How well do first-principles methods describe TiNiSi-type MnNiSi?

Net moment: calculated: optB88-vdW 0.888 μB/atom; DFT (r2SCAN) 1.017 μB/atom; DFT (PBE) 0.933 μB/atom; DFT (PBEsol) 0.897 μB/atom; hybrid DFT (HSE06) 1.053 μB/atom; r2SCAN+rVV10 1.01 μB/atom | measured: 0.8733 μB (saturation moment per atom, saturation magnetization); 0.873 μB/atom; 0.773 μB (saturation moment per atom, 300 K, at 20 kOe)